First-principles data

Hg7Se5Te2 [R3m], -1.5% biaxial strain in the (0001) plane; DFT (PBEsol); volume: 30 Å³/atom
tetragonal Nb<sub>4</sub>N<sub>3</sub>; DFT (PBEsol); volume: 12 Å³/atom
Mo2As3 [C2/m]; PET-MAD-S 1.6 (machine-learned potential); volume: 18 Å³/atom
monoclinic NbBiPb<sub>2</sub>O<sub>6</sub> [C2/m]; MACE-MPA-0 (machine-learned potential); volume: 16 Å³/atom
monoclinic W<sub>3</sub>Ti<sub>5</sub>C<sub>2</sub>N<sub>2</sub> [C2]; PET-OMat-S (machine-learned potential); volume: 13 Å³/atom
La2Rh [R-3m]; N12; volume: 30 Å³/atom
triclinic C<sub>14</sub>H<sub>22</sub>CuN<sub>4</sub> [P-1], under 1 GPa; rVV10 (remark: doubtful: the cell isn't fully relaxed); volume: 8 Å³/atom [expt.: C14H22CuN4 (P-1) at ambient pressure: volume = 8.91 Å³/atom (173 K, diffraction)]
hexagonal PtTaSi [P-62m]; DFT (r2SCAN); volume: 15 Å³/atom